Computed values

| Crystal | Symmetry | Case | expt. | Method | Result |
|---|---|---|---|---|---|
| GaAlB2N4 | R3m | at 9 GPa | - | r²SCAN | lattice parameter along the a axis 2.832 Å; c-axis lattice parameter 28.07 Å; crystal density 4.455 g/cm3; mean nearest-neighbour (NN) spacing 1.649 Å; shortest bond length from N to its first coordination sphere 1.502 Å; d_max from N to its first coordination shell 1.913 Å |
| Br3 Cs1 Pb1 | R-3c, no. 167 | - | Br3 Cs1 Pb1 (orthorhombic, Pnma): density = 4.87 g/cm³ (300 K) | HSE06 | lattice parameter along the a axis 8.449 Å; c-axis lattice parameter 20.16 Å; crystal density 4.636 g/cm3; mean nearest-neighbour (NN) spacing 3.146 Å |
| RuIn3 | P42/mnm | -1.2% biaxial strain in the (110) plane | unstrained RuIn3 (P42/mnm): a = 6.995, c = 7.236 Å (powder X-ray diffraction) | r²SCAN | lattice parameter along the a axis 7.010 Å; c-axis lattice parameter 7.210 Å; crystal density 8.354 g/cm3; mean nearest-neighbour (NN) spacing 2.658 Å; shortest bond length from In to its first coordination sphere 2.630 Å; d_max from In to its first coordination shell 2.769 Å |
| ordered Mg0.25Zn0.75ZrRh | I4mm, no. 107 | uniaxial [001] strain of -2.4% | - | r²SCAN | lattice parameter along the a axis 4.653 Å; c-axis lattice parameter 18.34 Å; crystal density 8.342 g/cm3; mean nearest-neighbour (NN) spacing 2.711 Å; shortest bond length from Zr to its first coordination sphere 2.737 Å; d_max from Zr to its first coordination shell 3.519 Å |
| Au3 Hf1 | R-3m, no. 166 | - | - | r²SCAN | lattice parameter along the a axis 5.935 Å; c-axis lattice parameter 7.275 Å; crystal density 17.27 g/cm3; mean nearest-neighbour (NN) spacing 2.967 Å; mean bond length at the Hf site for 12-fold coordination 2.968 Å |
| zinc-blende AlP | F-43m, no. 216 | under biaxial strain of -3% in the (111) plane | unstrained AlP (F-43m): a = 5.462 Å; unstrained AlP (cubic, F-43m): density = 2.4 g/cm³ (300 K) | r²SCAN | lattice parameter along the a axis 5.400 Å; crystal density 2.448 g/cm3; mean nearest-neighbour (NN) spacing 2.330 Å; shortest bond length from Al to its first coordination sphere 2.330 Å; d_max from Al to its first coordination shell 2.365 Å; εzz (z normal to the (111) plane) 1.614 % |
| Al3BNP3 | Cm | at 2 GPa | - | HSE06 | lattice parameter along the a axis 11.62 Å; length of lattice vector b 3.472 Å; c-axis lattice parameter 6.123 Å; crystal density 2.703 g/cm3; mean nearest-neighbour (NN) spacing 1.970 Å; shortest bond length from B to its first coordination sphere 1.601 Å |
| O3-NaCoO2 | R-3m | - | a = 2.88, c = 15.58 Å (rhombohedral, ABCABC oxygen packing, powder) | r²SCAN | lattice parameter along the a axis 2.884 Å; c-axis lattice parameter 15.45 Å; crystal density 5.100 g/cm3; mean nearest-neighbour (NN) spacing 2.027 Å; mean bond length at the Co site for 6-fold coordination 1.935 Å |